Formula; Symmetry; Case; experiment; Method; Mean atomic volume [Å³/atom]
Ba3 O2 Te1; Cmcm; -; -; r2SCAN+rVV10; 31
LaRuSi3; I4mm; -; -; r²SCAN; 18
B3 O6 Sb1; Cc; -; -; r²SCAN; 16
Lu4 N4 Zr1; C2/m; -; -; r²SCAN; 15
Mn2 N1 Sc1; P4/nmm; -; -; r²SCAN; 13
Gd1 N1 O3 Rb2 Th1; Pm; -; -; r2SCAN+rVV10; 19
CsPd4TeSe; Amm2; -; -; r²SCAN; 24
O5 Pb2 Si1; C2/c; -; -; r²SCAN; 14
U2Zr7C5N4; Immm; -; -; r²SCAN; 13
Th7Sb6F10; P-6; -; -; r²SCAN; 22
Bi1 La6 Ni2; Immm; -; -; r²SCAN; 31
Bi1 Li7 Se2; Ibam; -; -; r²SCAN; 18
F3 N3 Y4; R32; nonmagnetic calculation; -; r²SCAN; 16
N2 Sr2 Zn1; I4/mmm; -; volume 19.24 Å³/atom (diffraction); r2SCAN+rVV10; 19
Li2C5O5·2H2O; C2/c; -; volume 10.04 Å³/atom (293 K, diffraction); r2SCAN+rVV10; 10
corundum-type cobalt sesquioxide; -; -; -; r²SCAN; 8
Cu3 O4; P1̄; -; -; r2SCAN+U+rVV10; 11
Cu3 Nb7 O19; P6₃/m; -; -; r²SCAN; 12
RbHf2N3; P-3m1; -; -; r²SCAN; 14
Mg2Pt13Ag5; C2/m; -; -; r²SCAN; 16
Cs3 F6 Y1; Ia3̄; -; Cs3 F6 Y1 (I4/mmm): volume 23.21 Å³/atom (diffraction); r2SCAN+rVV10; 25
Mg2 O16 Pb1 Sn1 Te1 Zn7; C222₁; -; -; r²SCAN; 12
Al1 Ga1 Sc2 Te6; P2₁/m; -; -; r²SCAN; 33
Cs8 Pb1 Sn3 Te12; P2/m; -; -; HSE06+D3; 40
Ru2 Si1; Pnma; -; -; r²SCAN; 13
Ca2 Nb1 O6 Rh1; P2₁/c; -; -; r2SCANh; 12
Bi6 C14 Cs2 Pb1; P3̄; -; -; r2SCAN+rVV10; 21
ThC (thorium(IV) carbide); P6₃/mmc; -; ThC (Fm-3m): volume 24.46 Å³/atom (diffraction); r²SCAN; 19
δ-strontium metasilicate; -; -; SrSiO3 (C2/c): volume 14.92 Å³/atom (293 K, diffraction); r²SCAN; 14
Ag5 Cu1 In2; P4/mmm; -; -; r²SCAN; 18
B3 Be1 Ir4; I4/mcm; -; -; PBEsol; 10
C1 Nb1 Te1 Zr2; Cmcm; -; -; PBEsol; 18